Simulation summary

Calculations on KBaSb in P-62m with N12 yield an electron effective mass m* of 0.12 m0.
When unstrained Cr2Ti (P63/mmc) is measured, the volume is 14.05 Å³/atom (diffraction). With HSE06 hybrid DFT, we obtain for C14 Cr2Ti in P6_3/mmc, hexagonal (-0.75% biaxial strain in the (10-10) plane) a mean atomic volume of 13 Å³ per atom.